| Compound | Space group | Functional | Remark | Result | measured |
|---|---|---|---|---|---|
| Ba2 P2 S6 | P21/c | r2SCAN | - | r2SCAN gap without the coupling 3.59 eV | band gap = 4.3 eV (powder, 295 K, UV-vis diffuse reflectance) |
| Ba1 O6 Sr1 Zr2 | Cmmm | r2SCAN | - | field gradient Vzz (Ba) 9.93 ×10²¹ V/m²; field gradient's asymmetry (Ba) 0.22; quadrupole coupling size (Ba) 56.7 MHz; highest NQR line (Ba) 28.6 MHz; field gradient Vzz (Sr) 5.51 ×10²¹ V/m²; field gradient's asymmetry (Sr) 0.28 | - |
| Pd4Pt5Ga4 | I4/m | r2SCAN | - | field gradient Vzz (Pd) 1.90 ×10²¹ V/m²; field gradient's asymmetry (Pd) 0.43; quadrupole coupling size (Pd) 30.3 MHz; highest NQR line (Pd) 8.78 MHz; field gradient Vzz (Ga) 3.71 ×10²¹ V/m²; field gradient's asymmetry (Ga) 0.31 | - |
| Al1 N1 Ti2 | R3m | r2SCAN | - | interband ε2 (3 eV) 14; interband ε2 (5 eV) 15 | - |
| Cu1 Ge2 Ni5 | Pbam | r2SCAN | - | permittivity at 633 nm (ε1) -12; permittivity at 633 nm (ε2) 22 | - |
| Au1 Pt3 Si4 Y2 | P-4m2 | r2SCAN | - | colour CIELAB (L*) 70; colour CIELAB (a*) 6; colour CIELAB (b*) 1; colour CIELAB (C*) 7 | - |
| Cu1 In4 Y5 | P4/mmm | r2SCAN | - | log moment slope with log volume -0.06; hydrostatic bulk modulus 63.2 GPa | - |
| C6H8Be2F6N4 | C2/c | r²SCAN+rVV10 | - | bulk over shear modulus 2.13; longitudinal sound speed 4.63 km/s; transverse sound speed 2.49 km/s; mean sound speed 2.78 km/s; Debye temperature 402 K; minimum lattice thermal conductivity 1.3 W/(m K) | - |
| Ca1 Ga1 Y1 | P63/mmc | r2SCAN | - | reflectance (450 nm) 43 %; reflectance (550 nm) 57 %; reflectance (633 nm) 55 %; reflectance (650 nm) 55 % | - |
| Al1 Ba2 O5 Y1 | P21/c | r2SCAN | - | nearest neighbours (Al–O) 1.76 Å; nearest neighbours (Y–O) 2.18 Å; nearest neighbours (Ba–O) 2.66 Å | - |
| Er2 N4 Sm1 Tb1 | P2/m | r2SCAN | - | formation energy -1.95 eV/atom | - |
| Sr2CaPt | Pnma | r2SCAN | metallic, and in good metals electrons carry most of the heat | bulk over shear modulus 2.15; longitudinal sound speed 2.97 km/s; transverse sound speed 1.59 km/s; mean sound speed 1.78 km/s; Debye temperature 161 K; minimum lattice thermal conductivity 0.32 W/(m K) | - |